According to r2SCAN, Al$_2$FeB$_2$ (P4/mbm, tetragonal) has an E$_{form}$ of -0.13 eV atom⁻¹. According to HSE06, NiO (P6$_3$/mmc, hexagonal) has a computed E$_g$^dir of 4.50 eV and a D$_{calc}$ of 6.76 g cm⁻³. Experimentally, NiO (R-3m) has a band gap of 4.0 eV (powder, O K-edge x-ray emission and absorption). Experimentally, NiO (bunsenite, Fm-3m) has a density of 6.809 g/cm³ (X-ray).